crystal & space group & system & theory & volume [Å³/atom] & expt. \\
\hline
Hf2FeCo & P4/mmm & - & DFT (PBEsol) & 14.9 & - \\
Sr$_{5}$Cd & P4/mmm & - & SevenNet-0 (machine-learned potential) & 47.8 & - \\
GeSe2 & I-42d & -1.5% biaxial strain in the (110) plane & MACE-MPA-0 (machine-learned potential) & 28.4 & - \\
C$_{5}$H$_{5}$BrNO$_{4}$Re & P-1 & pressure: 3 GPa & r2SCAN+D3(BJ) & 10.7 & C5H5BrNO4Re (P-1) at ambient pressure: volume 12.58 Å³/atom (293 K, diffraction) \\